First-principles data

| Crystal | System | Functional | Remark | Result | experimental value |
|---|---|---|---|---|---|
| Heusler NbCo2Al | - | DFT-HSE06 | - | theoretical electronic band gap 0.00 eV | - |
| β-TeO3 | -0.8% biaxial strain in the (10-10) plane | rMS-RPBEl | - | volume per atom 12.0 Å³ per atom | unstrained TeO3 (R-3c): volume = 11.27 Å³/atom (diffraction) |
| perovskite LiNiH3 | - | DFT-r2SCAN | - | ΔE_f -0.28 eV per atom | - |
| double perovskite Ba2MnWO6 | - | DFT-PBEsol | not the ground state | maximum spin magnetic moment on a single atom 4.160 μ_B | ordered moment = 4.5 μB (cubic double perovskite, for Mn, 2 K, neutron powder diffraction) |